DFT results

r2SCAN+D3(BJ) run on VAsO5 [No. 129] (remark: doubtful: two programs disagree under rev-vdW-DF2) finished: average electron effective mass = 2.13 m₀
WC run on CaMgGa2Al [I-4m2] finished: DOS within ~0.2 eV of EF = 0.251 states/eV per atom
PET-MAD-S 1.6 (machine-learned potential) run on InScCS [No. 10], +1.5% uniaxial strain along [001], other dimensions held finished: strain energy Es = 2.469 meV per atom, uniaxial stress (+ tensile, − compressive) = 3.236 GPa
PBEsol+D3(BJ) run on C16H12O2Se9 [No. 2], on the lattice of C16H12O2S9 finished: direction-averaged hole mass mh (harmonic mean) = 1.665 m₀
r2SCAN run on chalcopyrite AlAgS2 finished: calculated band gap = 2.51 eV; vs experiment: band gap = 3.13 eV (single crystal, room-temperature gap)
MACE-MPA-0 (machine-learned potential) run on Ge3SnSeTe3 [No. 160] finished: mean atomic volume = 28.6 Å³/atom
HSE06 run on ScLuO3 [No. 161] finished: calculated density = 7.087 g cm⁻³, ⟨dNN⟩ = 2.089 angstrom, cell parameter a = 5.488 angstrom, cell length c = 14.44 angstrom, average distance from the Sc site to its 6 nearest neighbors = 2.130 angstrom
SCAN run on Ru2NiAl3 [P4/mmm] finished: 589 nm reflectivity = 42.32 %, index of refraction n for 589 nm light = 2.187, extinction coefficient at 589 nm = 2.238, index of refraction n for 193 nm light = 2.236, extinction coefficient at 193 nm = 1.585